N₆Zn [C2], at 2 GPa by DFT-r2SCAN (remark: doubtful) -> mh* (harmonic average over directions) 1.716 m_e
Mo₂Se₆W [P6̄m2], -1.5% biaxial strain in the (0001) plane by rev-vdW-DF2 (remark: doubtful) -> mh* (harmonic average over directions) 1.401 m_e
Cs₂Te₃ [Cmc2₁], -1% uniaxial strain along [100] by AM05 -> mh* (harmonic average over directions) 1.135 m_e
Kr [Fm-3m] by MS-PBEl (remark: doubtful) -> mh* (harmonic average over directions) 3.176 m_e
zinc telluride [P3̄m1] by TASK -> mh* (harmonic average over directions) 0.369 m_e; vs measured: ZnTe (phase not stated): hole mass = 0.6 m_e (directional geometric average mass)
Al6Ge5 [R-3c] by r2SCAN+D3(BJ) -> mh* (harmonic average over directions) 0.312 m_e
dilithium disulfide [P6₃/mmc], +4.5% biaxial strain in the (0001) plane, other dimensions held by MS-PBEl -> mh* (harmonic average over directions) 1.024 m_e, strain energy Es 17.31 meV atom⁻¹, average in-plane normal stress (+ tensile, − compressive) 3.417 GPa
AgNaIn2Te4 [I-42m] by SCAN -> mh* (harmonic average over directions) 0.252 m_e
ordered CaBiO₂I₀.₂₅Br₀.₇₅ [Cm], -1% biaxial strain in the (010) plane by DFT-r2SCAN -> mh* (harmonic average over directions) 1.764 m_e, strain energy Es 1.493 meV atom⁻¹, average in-plane normal stress (+ tensile, − compressive) -0.971 GPa
alpha-nickel(II) molybdate [C2/m], +2.4% biaxial strain in the (001) plane by HISS -> mh* (harmonic average over directions) 1.302 m_e, largest local magnetic moment (spin contribution) 1.780 Bohr magnetons; vs measured: unstrained NiMoO4 (C2/m): ordered moment = 1.45 μB (for Ni, 1.5 K, neutron powder diffraction)
elpasolite BiBr₆Cs₂Na by DFT-PBEsol -> mh* (harmonic average over directions) 1.849 m_e, GH 8.25 GPa, polycrystalline Young's modulus (Hill) 21.29 GPa, elastic stiffness constant C11 36.32 GPa, elastic stiffness constant C12 7.17 GPa
MnH12TeO9 [R3], at 3 GPa by DFT-HSE06 (remark: doubtful) -> mh* (harmonic average over directions) 7.936 m_e
ordered Mg₀.₅Hg₀.₅S [P3m1], at 2 GPa by DFT-PBEsol -> mh* (harmonic average over directions) 0.319 m_e
Cd₄MgTe₇Zn₂ [Imm2], -2% uniaxial strain along [100] by DFT-r2SCAN -> mh* (harmonic average over directions) 0.266 m_e, strain energy Es 2.074 meV atom⁻¹, uniaxial stress (tension positive) -0.958 GPa
Li₂Na₂O₂S₂Zr [C2/m] by SCAN -> mh* (harmonic average over directions) 0.668 m_e
zinc-blende cadmium monosulfide [F4̄3m], +3% uniaxial strain along [110], other dimensions held by optB88-vdW -> mh* (harmonic average over directions) 0.260 m_e, strain energy Es 5.757 meV atom⁻¹, uniaxial stress (tension positive) 2.302 GPa; vs measured: unstrained CdS (wurtzite, P63mc): hole mass = 0.8 m_e